First-principles data

1. monoclinic Ca$_{2}$Ir$_{2}$GaAl (C2/c): BLYP electronic density of states near the Fermi level (within about 0.4 eV) 0.407 states/eV per atom
2. Ba2NiOsO6 (Fm-3m): MS1 electronic density of states near the Fermi level (within about 0.4 eV) 0.358 states/eV per atom, spin polarization near E$_{F}$ 92.53 %, maximum spin magnetic moment on a single atom 1.740 Bohr magnetons; vs experiment: ordered moment = 2.13 μB (for Ni, 5 K, neutron powder diffraction in 45 kOe)
3. Si8CGe7 (Pm), Ga substituting for Si (site 4 of 8), 12.5% Ga: HSE06 electronic density of states near the Fermi level (within about 0.4 eV) 0.109 states/eV per atom
4. rhombohedral MgFeCo$_{3}$O$_{8}$ (R$\bar{3}$m): PBEsol electronic density of states near the Fermi level (within about 0.4 eV) 0.660 states/eV per atom, spin polarization near E$_{F}$ -60.15 %, maximum spin magnetic moment on a single atom 1.528 Bohr magnetons
5. tetragonal Hf$_{4}$Pd$_{2}$AgAu$_{5}$ (I4mm): r²SCAN electronic density of states near the Fermi level (within about 0.4 eV) 0.287 states/eV per atom, excess enthalpy over a mechanical mixture of P4mm Hf$_{2}$PdAu$_{3}$ and P4mm Hf$_{2}$PdAg$_{3}$ -8.481 meV per atom
6. hexagonal Ti$_{4}$AlSiN$_{2}$ (P$\bar{6}$m2), $\mathrm{N_{Si}}$ (q = 0) center, cell size N$_{atoms}$ = 32: MVS electronic density of states near the Fermi level (within about 0.4 eV) 0.413 states/eV per atom
7. orthorhombic Ir$_{6}$Sn$_{2}$GeB$_{6}$ (Fmmm): r²SCAN electronic density of states near the Fermi level (within about 0.4 eV) 0.314 states/eV per atom, excess enthalpy over a mechanical mixture of I4/mmm Ir$_{2}$GeB$_{2}$ and I4/mmm Ir$_{2}$SnB$_{2}$ 10.03 meV per atom
8. cubic Laves phase YCo$_{2}$, $\mathrm{Ta_{Y}}$ center, on 1 of 8 sublattice sites: r²SCAN electronic density of states near the Fermi level (within about 0.4 eV) 0.843 states/eV per atom, spin polarization near E$_{F}$ -42.27 %, maximum spin magnetic moment on a single atom 1.374 Bohr magnetons
9. trigonal MgZrSb$_{2}$ (P$\bar{3}$m1), $\mathrm{Ag_{Mg}}$ center, on 1 of 9 sublattice sites: r2SCAN+SOC electronic density of states near the Fermi level (within about 0.4 eV) 0.304 states/eV per atom
10. γ-titanium aluminide (P4/mmm), $\mathrm{Fe_{Al}}$ center, Fe doping level: 25%: LDA electronic density of states near the Fermi level (within about 0.4 eV) 1.107 states/eV per atom, spin polarization near E$_{F}$ -2.33 %, M$_{tot}$ per cell 0.986 Bohr magnetons, maximum spin magnetic moment on a single atom 1.235 Bohr magnetons
11. tetragonal PtNi$_{3}$CuAl$_{3}$ (P4mm), $\mathrm{Fe_{Pt}}$ center, on 1 of 4 sublattice sites: r²SCAN electronic density of states near the Fermi level (within about 0.4 eV) 0.453 states/eV per atom, spin polarization near E$_{F}$ -9.92 %, M$_{tot}$ per cell 2.585 Bohr magnetons, maximum spin magnetic moment on a single atom 2.845 Bohr magnetons
12. hexagonal TaNbW$_{2}$S$_{8}$ (P$\bar{6}$m2): GFN1-xTB (tight binding) electronic density of states near the Fermi level (within about 0.4 eV) 0.485 states/eV per atom